DFT results

When spinel MgFe2O4 is calculated with r2SCAN meta-GGA, the bulk modulus B0 is 173 GPa. Experimentally, it has a bulk modulus of 170.5 GPa (spinel, 300 K, powder XRD equation of state). We ran r2SCAN meta-GGA on Cs8Cd7FeIn8F48 (space group Cm) (remark: the magnetic order is undecided) and found that its magnetic moment per atom is 0.06 Bohr magnetons per atom. When Co2CuGe2 (space group Pmma) is calculated with r2SCAN meta-GGA, the bulk modulus B0 is 175 GPa. When tetragonal double perovskite Sr2CdWO6 (space group I4/m) is calculated with HSE06 hybrid DFT, the magnetic moment per atom is 0.00 Bohr magnetons per atom. We ran r²SCAN+rVV10 on Pb2Sn2SbP2 (space group R-3m) and found that its magnetic moment per atom is 0.00 Bohr magnetons per atom. We ran r2SCAN meta-GGA on rocksalt MgS and found that its ion-clamped dielectric constant (r²SCAN) is 4.90. As measured, it has an electronic permittivity of 5.11 (rock-salt). We ran r2SCAN meta-GGA on La5Sn4 (space group Pnma) and found that its mean E_vac for a set of vacancies is 1.52 eV. We ran r²SCAN+rVV10 on the (100) Ag2SnTeSe2 surface (space group Cmc21) and found that its surface energy per unit area is 0.28 J/m^2. When Sr2CeNb2N6 (space group I4/mmm) is calculated with r2SCAN meta-GGA, the specific surface energy of the easiest face in its most favourable termination is 0.72 J/m^2. When Y3C (space group R-3m) is calculated with r²SCAN+D4 (remark: the magnetic order is undecided), the magnetic moment per atom is 0.15 Bohr magnetons per atom. When BaIrSi (space group P4/nmm) is calculated with r²SCAN+rVV10, the shear elastic modulus is 25 GPa and the tensile modulus is 62 GPa. When the (10-10) surface of Hf2SnC MAX phase (space group P63/mmc) is calculated with DFT (PBEsol), the work function Φ is 3.84 eV. We ran HSE06 hybrid DFT on Cs2BiSb2 (space group Fmmm) and found that its calculated smallest direct band-gap energy Eg,dir is 0.44 eV. We ran r²SCAN+rVV10 on KLiF2 (space group C2/c) and found that its crystallographic density Dx is 2.52 g/cm^3, its decomposition energy (negative if stable) is 34 meV atom⁻¹ and its cohesive energy Ec is 4.13 eV atom⁻¹. When AgCu23Ta8Se32 (space group P-42m) is calculated with r²SCANh, the E_form is -0.65 eV atom⁻¹. When Zn3BeTe4 (space group P-43m) is calculated with HSE06+D3, the E_form is -0.49 eV atom⁻¹.